When WO₃ in P4/nmm, #129 is calculated with rev-vdW-DF2, the average volume per atom is 14 Å³/atom. When WO3 (P4/nmm) is measured, the volume is 13.83 Å³/atom (diffraction). We ran LDA on Ga₃N₂As in Imm2, #44 and found that its average volume per atom is 14 Å³/atom. We ran LDA on Bi₂Te in P-3m1, #164 and found that its average volume per atom is 33 Å³/atom. When rutile IrO₂ ((001) biaxial strain, ε = -0.75%) is calculated with vdW-DF-C09, the average volume per atom is 10 Å³/atom. Measurements on unstrained IrO2 (P42/mnm) find a volume of 10.68 Å³/atom (diffraction). We ran LDA on HfAu in Pm-3m, #221 and found that its average volume per atom is 18 Å³/atom. We ran PBEsol on EuMn₂P₂ in P-3m1, #164 and found that its average volume per atom is 16 Å³/atom. We ran PBE on K2Hg3Ge2Se8 in C2 and found that its average volume per atom is 32 Å³/atom. When K2Hg3Ge2Se8 (Aea2) is measured, the volume is 28.50 Å³/atom (diffraction). When Ge4Si in Imma (-0.75% biaxial strain in the (010) plane) is calculated with Tersoff (force field), the average volume per atom is 22 Å³/atom. When TaNb₃As₂Sb₂ in Cm, #8 is calculated with PBE, the average volume per atom is 20 Å³/atom. When ordered Hf₀.₅Zr₀.₅N in P-3m1, #164 is calculated with PET-OMat-S (machine-learned potential), the average volume per atom is 12 Å³/atom. We ran PBE on Sc2AlBi3 in P-6m2 and found that its average volume per atom is 28 Å³/atom. When hexagonal VSi₂ is calculated with PBE, the average volume per atom is 13 Å³/atom. Measurements on it find a volume of 12.82 Å³/atom (diffraction). We ran PBEsol on ordered Si₀.₅Ge₀.₂₅Sn₀.₂₅ in P3m1, #156 and found that its average volume per atom is 24 Å³/atom. When Ba₆In₂NF in Fm-3m, #225 is calculated with PET-MAD-S 1.6 (machine-learned potential), the average volume per atom is 34 Å³/atom. We ran MACE-MPA-0 (machine-learned potential) on TiSiC₂ in R3m, #160 (+1.6% axial strain in the [11-20] direction) and found that its average volume per atom is 12 Å³/atom. We ran PBEsol on MnGaSe₂I in P2/m, #10 and found that its average volume per atom is 26 Å³/atom.